ZnAuOsTa in P4mm, no. 99 (pressure: 8 GPa) was studied in PBEsol, where its V/N equals 15.1 Å³/atom. Within PBE, Ga3AlP2As2 in Pm is found to have a cell parameter a of 5.613 Å, a lattice parameter b of 3.976 Å, a length of lattice vector c of 7.960 Å, a mass per unit volume of 4.186 g/cc, a mean nearest-neighbour distance of 2.405 Å and an angle between the a and c axes of the conventional cell of 90.03 deg. W2MoO9 in Cmmm (+3.6% biaxial strain in the (001) plane) was studied in HSE06@PBE, where its theoretical smallest direct gap equals 2.255 eV. Within r²SCAN, Au2Ti in I4/mmm, no. 139 (+1.6% biaxial (001) strain at constant perpendicular cell length) is found to have a magnetization M of 0.18 μB per atom. Within MACE-MPA-0 (machine-learned potential), Ga5As3Sb2 in Cm, no. 8 (-2.4% (001) biaxial strain) is found to have a V/N of 25.3 Å³/atom. Within LDA, FeMnGe2 in P21, no. 4 (uniaxially strained by +1.6% along [100]) is found to have a magnetization M of 0.75 μB per atom. LaLuAl2O6 in P4/mmm was studied in rSCAN, where its electron effective mass m* equals 0.54 m0. Within GW (G0W0 from PBE), SrPbF4 in R-3m, no. 166 is found to have a theoretical smallest direct gap of 7.375 eV. Within rigid-ion Morse (force field), GeSiO4 in C2, no. 5 (uniaxially strained by -3% along [001]) is found to have a V/N of 16.9 Å³/atom. rock-salt NaBr in Fm-3m (at 6 GPa) was studied in PBE, where its ε∞ (isotropic average) equals 3.060, its direction-averaged n(0) equals 1.749 and its refractive index difference ne − no equals 0.000. Measurements on NaBr (Fm-3m) at ambient pressure find a refractive index of 1.6412 (at 589.3 nm). Measurements on NaBr (NaCl structure, Fm-3m) at ambient pressure find an electronic permittivity of 2.6 (290 K). Within PBEsol, PbZrBa2O6 in P4/mmm, no. 123 (uniaxially strained by -1.5% along [001]) (remark: doubtful) is found to have a directional harmonic mean hole mass ⟨1/mh*⟩⁻¹ of 0.603 m0. Within vdW-DF2, Sr2BiTaO6 in Pmm2 (at 4 GPa) is found to have a theoretical smallest direct gap of 2.276 eV. Nb2Ta2AsN3 in C2, no. 5 was studied in PET-OMAD-S (machine-learned potential) (remark: without LO-TO splitting), where its highest-frequency Γ mode without LO–TO splitting equals 523 1/cm. MoZrN2 in P-6m2, no. 187 was studied in PBE, where its ΔHf equals -0.91 eV/atom. Within LDA, B1 aluminum nitride is found to have a bulk modulus of 267 GPa. Measurements on AlN (Fm-3m) find a bulk modulus of 304 GPa (shock compression equation of state). CPb3 in Pm (-1.2% uniaxial strain along [100]) was studied in PBEsol, where its maximum first-shell C–neighbour separation r_max equals 2.289 Å and its average Poisson strain equals 0.389 %. Within optB88-vdW, AlGaIn2O6 in P-6m2, no. 187 (ε = +2.4% along [0001], all other strain components zero) is found to have an electron effective mass m* of 0.23 m0. Within AM05, ZnHg4Te5 in I-4m2, no. 119 (+2.25% (110) biaxial strain) is found to have a V/N of 35.2 Å³/atom. Within MACE-MPA-0 (machine-learned potential), Ga5AlP4As2 in Cm is found to have a ΔHf of -0.43 eV/atom. Within r²SCAN, Ruddlesden–Popper Sr3Ti2O7 in I4/mmm (+2% biaxial strain in the (001) plane) is found to have an electron effective mass m* of 0.68 m0. VNbN2 in Ama2, no. 40 was studied in MACE-MPA-0 (machine-learned potential), where its V/N equals 9.8 Å³/atom. bcc cesium was studied in PBE+D4, where its bulk modulus equals 2 GPa. Experimentally, it has a bulk modulus of 2 GPa (300 K). Within PET-OMat-S (machine-learned potential), Zn7HgSeTe7 in Pm, no. 6 is found to have a bulk modulus of 42 GPa. Within PBEsol, an atomically thin sheet of Ga5AlSe6 (+1.5% in-plane biaxial strain) (remark: doubtful) is found to have an E_vac − E_CBM of 4.19 eV. Within PBE, MoLiP2O8 in P21/c, no. 14 (uniaxially strained by -3% along [100]) is found to have a magnetization M of 0.08 μB per atom. MoWTaP3 in R3, no. 146 was studied in AM05 (remark: doubtful: it includes the strain energy of another functional's geometry), where its ΔHf equals -0.74 eV/atom. Within PBE, CoAl (cobalt aluminide) in R-3m, no. 166 is found to have a mass per unit volume of 5.739 g/cc, a mean nearest-neighbour distance of 2.500 Å, a cell parameter a of 2.715 Å, a length of lattice vector c of 11.68 Å and a min. NN distance for Co of 2.500 Å. In the lab, CoAl (Pm-3m) shows a density of 6.04 g/cm³. Within PBE+D3(BJ), S (sulphur) in P3221, no. 154 is found to have a V/N of 23.4 Å³/atom. Experiment gives S (Fddd) a volume of 25.52 Å³/atom (diffraction). CdZn3S2Se2 in P3m1 (on the lattice of MgZn3S2Se2) was studied in r²SCAN, where its lowest zone-center optical phonon frequency (negative if imaginary) equals 32.56 1/cm. Zn2Ni5Fe3 in P4/mmm, no. 123 (+1.5% (001) biaxial strain) was studied in PBE, where its D(E) averaged from about 0.2 eV below to about 0.2 eV above EF equals 0.632 states/eV per atom, its spin polarization around the Fermi energy equals -42.90 %, its maximum spin magnetic moment on a single atom equals 2.708 μB, its E(ε) − E(0) equals 2.756 meV per atom and its ⟨σ∥⟩ (tension positive) equals 2.727 GPa. Within PBEsol, Sn2AuCu2Ag in I4mm, no. 107 (pressure: 3 GPa) is found to have a D(E) averaged from about 0.2 eV below to about 0.2 eV above EF of 0.303 states/eV per atom. SrTaP2Cl in Ima2 was studied in PET-OMAD-S (machine-learned potential), where its V/N equals 22.7 Å³/atom.